{"compound": "dibismuth triselenide (Bi₂Se₃)", "space_group": "Pnma, orthorhombic", "method": "strained cells' levels (r2SCAN, without spin-orbit coupling)", "CBM deformation potential E_def [eV]": 1.8}
{"compound": "16H polytype of cadmium diiodide", "space_group": "P6₃mc, hexagonal", "method": "hybrid DFT (HSE06)", "calculated lowest direct bandgap [eV]": 3.36, "measured": "CdI2 (4-layer polytype, P-3m1): smallest direct gap 3.6 eV (film, 150 nm, 295 K, optical absorption)"}
{"compound": "zinc-blende BP", "space_group": "F-43m", "method": "DFT (r2SCAN)", "shear modulus G [GPa]": 174, "elastic modulus (E) [GPa]": 388, "measured": "shear modulus 136 GPa, Young's modulus 324 GPa"}
{"compound": "Hf₄GaC₂", "space_group": "Cmcm, orthorhombic", "method": "DFT (r2SCAN)", "bulk modulus B_0 [GPa]": 175}